Computed values

With M05-2X, we obtain for the strontium gallium aluminum sulfide SrGaAlS4 (#125) a calculated largest Eg near the Fermi energy of 6.401 eV and a calculated gap between the highest occupied and lowest unoccupied levels of 6.401 eV.
Calculations on Al3In5PSb7 (#6) with r²SCAN yield a calculated largest Eg near the Fermi energy of 0.246 eV and a calculated gap between the highest occupied and lowest unoccupied levels of 0.246 eV.
Calculations on chalcopyrite magnesium silicon arsenide with HISS yield a calculated largest Eg near the Fermi energy of 2.062 eV and a calculated gap between the highest occupied and lowest unoccupied levels of 2.062 eV. Measurements on it find an optical gap of 1.83 eV (at an unstated temperature).
With HSE06+D3(BJ), we obtain for PtPdS4 (C2/m) a calculated largest Eg near the Fermi energy of 1.079 eV and a calculated gap between the highest occupied and lowest unoccupied levels of 1.079 eV.
Calculations on the neutral Li interstitial (Li(i)) in Ge6STe5 (#1) (periodic cell with 24 atoms) with WC yield a calculated largest Eg near the Fermi energy of 0.230 eV and a calculated gap between the highest occupied and lowest unoccupied levels of 0.000 eV.
With GGA-PBEsol, we obtain for a neutral Pb monovacancy (VPb) in langasite-type Mn3O14P2Pb3Te (periodic cell with 46 atoms) (remark: not the ground state) a calculated largest Eg near the Fermi energy of 0.476 eV and a calculated gap between the highest occupied and lowest unoccupied levels of 0.476 eV.
With r2SCAN0, we obtain for Ga replacing W (GaW) (site 1 of 2) in monoclinic tungstic oxide (#14) (substituted fraction x = 1/8) (remark: doubtful) a calculated largest Eg near the Fermi energy of 2.784 eV. In experiments on undoped WO3 (monoclinic, P21/c), the band gap is 2.8 eV.
With GGA-PBEsol, we obtain for the neutral O interstitial (O(i)) in cadmium zinc sulfide CdZnS2 (#25) (periodic cell with 24 atoms) a calculated largest Eg near the Fermi energy of 1.157 eV and a calculated gap between the highest occupied and lowest unoccupied levels of 1.157 eV.
Calculations on As replacing Se (AsSe) (next to 1 Cu and 1 Nb) in potassium copper niobium selenide KCu2NbSe4 (#6) (substituted fraction x = 1/16) with PBE0 (remark: doubtful) yield a calculated largest Eg near the Fermi energy of 1.698 eV.
With r²SCAN, we obtain for a neutral H interstitial in CsAcSSe (R3m) (28-atom cell) a calculated largest Eg near the Fermi energy of 1.253 eV and a calculated gap between the highest occupied and lowest unoccupied levels of 1.253 eV.
With HSE, we obtain for Si replacing Sn (SiSn) in magnesium tin antimonide MgSnSb2 (#122) (substituted fraction x = 1/10) a calculated largest Eg near the Fermi energy of 1.109 eV and a calculated gap between the highest occupied and lowest unoccupied levels of 1.109 eV.
With r2SCANh, we obtain for cesium diuranate (Cs2U2O7) (#12) a calculated largest Eg near the Fermi energy of 2.950 eV and a calculated gap between the highest occupied and lowest unoccupied levels of 2.950 eV.